Simulation summary

| compound | space group | system | method | remark | result | lab value |
|---|---|---|---|---|---|---|
| Cu2InGa4 | C2/m | +1.5% biaxial strain in the (100) plane | r²SCAN | - | calculated E<sub>g</sub> 0.00 eV | - |
| C7H5P | Pc | - | DD-PBE0 | - | calculated E<sub>g</sub> 5.07 eV | - |
| Ag<sub>2</sub>GeS<sub>3</sub> | Cc, no. 9 | - | SevenNet-l3i5 (machine-learned potential) | - | modulus of rigidity (Hill average) 12.74 GPa; Hill Young's modulus E<sub>H</sub> 35.17 GPa; frequency of the highest optical mode at Γ in the computed cell 380.7 cm⁻¹; energy per atom referenced to the Imm2 atomic arrangement -9.421 meV atom⁻¹; ν<sub>H</sub> 0.380; polycrystalline longitudinal elastic wave velocity v<sub>l</sub> 3.777 km s⁻¹ | - |
| Ba2MnP2O8 | C2/m | +1.6% biaxial strain in the (001) plane | GAM | - | highest spin moment of any atom 4.548 Bohr magnetons | - |
| Pd3Al | Pm-3m | - | BEEF-vdW | - | DOS within ~0.2 eV of E<sub>F</sub> 0.802 states/eV per atom; Fermi-surface average of v<sub>F</sub> 3.410 10⁵ m/s; modulus of rigidity (Hill average) 49.22 GPa; Hill Young's modulus E<sub>H</sub> 133.1 GPa; C<sub>11</sub> 183.3 GPa; C<sub>12</sub> 133.7 GPa | - |
| HfZr<sub>2</sub>TaSe<sub>8</sub> | P2/m, no. 10 | uniaxial [100] strain of +2.4% | r2SCAN+D3(BJ) | - | maximum first-shell Se–neighbour separation r<sub>max</sub> 2.726 Å; average transverse strain -0.436 % | - |
| Mo3Au | Pm-3n | - | LDA (VWN) | - | DOS within ~0.2 eV of E<sub>F</sub> 0.769 states/eV per atom | - |
| PbGeSeO<sub>6</sub> | P312, no. 149 | - | MACE-MPA-0 (machine-learned potential) | - | bulk elastic modulus 102 GPa | - |
| SrPdCl<sub>6</sub> | R-3, no. 148 | - | r²SCAN | doubtful | hole effective mass (harmonic mean over directions) 2.685 m₀ | - |
| KNCO | R3m | - | GGA-PBEsol | - | V/N 19.7 Å3/atom | - |
| ordered Fe<sub>2</sub>NiIn<sub>0.5</sub>Ga<sub>0.5</sub> | P-4m2, no. 115 | - | SevenNet-l3i5 (machine-learned potential) | doubtful: it relaxed to a cell whose proportions differ from the given one's by over 8% | formation energy per atom -0.06 eV atom⁻¹ | - |
| Nb<sub>3</sub>TiC<sub>2</sub>Sn<sub>2</sub> | P3m1, no. 156 | - | r2SCAN+SOC | - | formation energy per atom -0.60 eV atom⁻¹ | - |
| ordered Cu<sub>2</sub>NiSi<sub>0.5</sub>Ge<sub>0.5</sub>O<sub>5</sub> | Cm, no. 8 | uniaxial [001] strain of +1.5% | r²SCAN | doubtful: two programs disagree under PBEsol | magnetic moment 0.44 μ_B/atom | - |
| SrZnO<sub>2</sub> | P4/mmm, no. 123 | - | r²SCAN | - | V/N 13.9 Å3/atom | SrZnO2 (Pnma): volume 13.90 Å³/atom (diffraction) |
| Ir<sub>2</sub>SnB<sub>2</sub> | I4/mmm, no. 139 | - | RPA@r2SCAN | - | formation energy per atom -0.07 eV atom⁻¹ | - |
| Ca<sub>2</sub>CdPBi | Cmc2<sub>1</sub>, no. 36 | uniaxial [100] strain of -2.25% | SevenNet-l3i5 (machine-learned potential) | doubtful: it relaxed to a cell whose proportions differ from the given one's by over 8% | strain energy per atom 1.894 meV atom⁻¹; tension-positive uniaxial stress -0.982 GPa | - |